{"formula": "LaNiGa2 intermetallic", "sg": "Cmmm, #65", "xc": "PET-OMAD-S (machine-learned potential)", "volume [Å³/atom]": 19.1}
{"formula": "w-InN", "case": "under biaxial strain of +0.75% in the (0001) plane", "xc": "GFN1-xTB (tight binding)", "remark": "without LO-TO splitting", "highest zone-center phonon frequency [cm-1]": 427, "observed": "InN (F-43m): highest zone-centre phonon = 457 cm⁻¹ (film, Raman scattering)"}
{"formula": "Al3Zn intermetallic", "sg": "Pm-3m, #221", "xc": "AM05", "lowest optical phonon at the zone centre (negative if imaginary) [cm⁻¹]": 154.9}
{"formula": "NaBa4Sb3O", "sg": "I4/mcm, #140", "xc": "MACE-MPA-0+D3(BJ) (machine-learned potential)", "formation energy [eV/atom]": -1.37}